Q: What does CHGNet 0.3.0 (machine-learned potential) give for ilmenite-type SnZnO3 (-2% axial strain in the [0001] direction)?
A: The elastic strain energy is 1.397 meV/atom and the uniaxial stress (+ tensile, − compressive) is -1.897 GPa.

Task: estimate the r²SCAN result for AlCo8Ti3 (P3m1, no. 156) (remark: doubtful).
Answer: formation enthalpy -0.3 eV/atom

Q: What does LDA give for ZrAu3 (Pmmn) (-1.5% biaxial strain in the (010) plane)?
A: The electronic density of states near the Fermi level (within about 0.2 eV) is 0.494 states/eV per atom.

Task: estimate the GGA-PBE result for Co3Zr4As6P2 (P-4m2, no. 115).
Answer: cell volume per atom 17 A^3/atom

Q: What does r2SCAN+rVV10+SOC give for OsO2F4 (P6_1, no. 169) (+1% equibiaxial strain in (0001)) (remark: doubtful)?
A: The CBM effective mass is 6.40 mₑ.

Task: estimate the HSE result for AlIrLu (P-62m, no. 189).
Answer: cell volume per atom 18 A^3/atom

Task: estimate the vdW-DF3-opt2 result for Hf2Zr2RuRh3 (Pm) (Amm2 order with 40% unlike pairs).
Answer: electronic density of states near the Fermi level (within about 0.4 eV) 0.487 states/eV per atom

Task: estimate the r²SCAN result for PtMoS4 (C2/m).
Answer: electronic density of states near the Fermi level (within about 0.2 eV) 0.504 states/eV per atom

Task: estimate the r2SCAN+D3(BJ) result for HfZrVSe6 (R3) (on the lattice of HfZrTaSe6).
Answer: reflectivity R(λ = 589 nm) 35.66 %, optical constant n at 589 nm 3.171, absorption index k at 589 nm 1.522, optical constant n at 193 nm 1.637 and absorption index k at 193 nm 1.720

Task: estimate the BEEF-vdW result for HfIn2C (P6_3/mmc, no. 194).
Answer: cell volume per atom 19 A^3/atom

Task: estimate the r²SCAN result for In5NPSb3 (Cm, no. 8).
Answer: mean radius of the first coordination shell around the indium site 2.622 Å

Task: estimate the HSE result for GaNiW4S8 (F-43m, no. 216).
Answer: cell volume per atom 17 A^3/atom

Task: estimate the HSE result for Al6CuRu2 (C2/c, no. 15) (-0.5% axial strain in the [010] direction).
Answer: electronic density of states near the Fermi level (within about 0.4 eV) 0.382 states/eV per atom, elastic strain energy 0.095 meV/atom and uniaxial stress (+ tensile, − compressive) -0.427 GPa

Task: estimate the GGA-PBEsol result for FeCa2O3Cl (P4/nmm, no. 129).
Answer: cell volume per atom 14 A^3/atom
Experiment gives FeCa2O3Cl (P4/nmm) a volume of 14.44 Å³/atom (diffraction).

Q: What does r²SCAN give for Mo3Rh4Co (Cmm2)?
A: The theoretical density is 11.23 g/cm3, the mean nearest-neighbour distance is 2.626 Å, the unit-cell parameter a is 5.388 Å, the length of lattice vector b is 7.563 Å, the unit-cell parameter c is 5.503 Å and the mean bond length between the Rh site and its 12 nearest neighbours is 2.714 Å.

Q: What does HSE03 give for Al3RhMg2 (R-3m, no. 166)?
A: The elastic modulus C33 is 224.7 GPa, the elastic modulus C44 is 65.99 GPa, the Poisson's ratio (Voigt–Reuss–Hill average) is 0.233, the polycrystalline longitudinal elastic wave velocity vl is 6.878 km s⁻¹, the transverse acoustic velocity vT in polycrystalline form is 4.057 km s⁻¹ and the elastic-constant Debye temperature TD is 523.5 K.

Task: estimate the revTPSS result for Be3Cd2Te5 (I-4m2, no. 119) (remark: doubtful: it includes the strain energy of another functional's geometry).
Answer: formation enthalpy -0.3 eV/atom

Q: What does MACE-MPA-0 (machine-learned potential) give for CuCo7Nb3Ti (R3m, no. 160)?
A: The cell volume per atom is 13 A^3/atom.

Task: estimate the PET-MAD-S 1.6 (machine-learned potential) result for K2TeAt6 (I4/m, no. 87).
Answer: elastic modulus C44 3.27 GPa, Poisson's ratio (Voigt–Reuss–Hill average) 0.327, polycrystalline longitudinal elastic wave velocity vl 1.532 km s⁻¹, transverse acoustic velocity vT in polycrystalline form 0.777 km s⁻¹ and elastic-constant Debye temperature TD 71.38 K

Task: estimate the HSE06+BSE result for HfCs2F4Br2 (C2/m, no. 12).
Answer: electron–hole binding energy of the lowest direct excitonic state 1.993 eV, lowest dipole-allowed exciton energy 4.670 eV and BSE refractive index at 589 nm 1.720

Task: estimate the PET-OMAD-S (machine-learned potential) result for Pd7Al (I4/mmm).
Answer: formation enthalpy -0.3 eV/atom

Q: What does optB86b-vdW give for Li5La (F-43m, no. 216) (remark: doubtful: the average over energy may be far from the value at the Fermi level itself, and can even change the other way)?
A: The electronic density of states near the Fermi level (within about 0.2 eV) is 0.660 states/eV per atom.

Task: estimate the HSE result for Bi2TeO6 (Cmce, no. 64) (external pressure of 3 GPa).
Answer: strong-absorption onset (α = 10 μm⁻¹) 4.154 eV, reflectivity R(λ = 589 nm) 15.38 %, optical constant n at 589 nm 2.291, absorption index k at 589 nm 0.000, optical constant n at 193 nm 2.912 and absorption index k at 193 nm 1.214

Q: What does GGA-PBEsol give for CrTiN2 (Pm) (on the lattice of CrWN2)?
A: The mean nearest-neighbour distance is 2.078 Å and the mean bond length between the Ti site and its 6 nearest neighbours is 2.153 Å.

Task: estimate the GGA-PBEsol result for Zn3TiZr2 (P4/mmm, no. 123).
Answer: electronic density of states near the Fermi level (within about 0.2 eV) 0.335 states/eV per atom, G_VRH 51.62 GPa, E_VRH 135.5 GPa, elastic modulus C11 152.4 GPa, elastic modulus C12 101.0 GPa and elastic modulus C13 106.6 GPa

Task: estimate the r2SCAN50 result for SnPb2STe2 (I4/mmm, no. 139).
Answer: calculated minimum direct band gap 2.162 eV

Task: estimate the HSE12s result for CrNbHfN3 (C2, no. 5).
Answer: electronic density of states near the Fermi level (within about 0.4 eV) 0.274 states/eV per atom, near-EF spin polarization 8.38 % and largest atomic spin magnetic moment 2.957 Bohr magnetons

Q: What does OFR2 give for L21 AlCo2Ta (-1% equibiaxial strain in (110))?
A: The cell volume per atom is 13 A^3/atom.

Q: What does GGA-PBEsol give for Al2CaSiO6 (Cc, no. 9) (remark: doubtful)?
A: The harmonic mean of the directional hole effective masses is 8.109 mₑ.

Task: estimate the rVV10 result for Bi2CF2 (P-3m1, no. 164).
Answer: cell volume per atom 17 A^3/atom

Q: What does GGA-PBEsol give for Ni4CoPt (Pmmm, no. 47) (constrained to the MnCoNi4 lattice)?
A: The electronic density of states near the Fermi level (within about 0.2 eV) is 1.168 states/eV per atom, the near-EF spin polarization is -65.86 % and the largest atomic spin magnetic moment is 1.719 Bohr magnetons.

Q: What does GGA-PBEsol give for UBC (Cmcm, no. 63)?
A: The calculated band gap is 0.0 eV.